- scheelite-type BaWO4 [I41/a], -3.6% uniaxial strain along [001]: evGW0@r²SCAN calculated energy gap 7.5 eV
- Na4AlGa3O8 [P1]: evGW0@PBEsol calculated energy gap 5.8 eV
- In3PAs2 [I-4m2]: LDA calculated energy gap 0.0 eV [experiment: In3PAs2 (alloy, F-43m): band gap 0.7 eV (0 K, transmission edge and photoluminescence)]
- dichromium nitride [P42/mnm]: PBEsol calculated energy gap 0.0 eV [experiment: Cr2N (P-31m): band gap 0 eV (metallic, no gap)]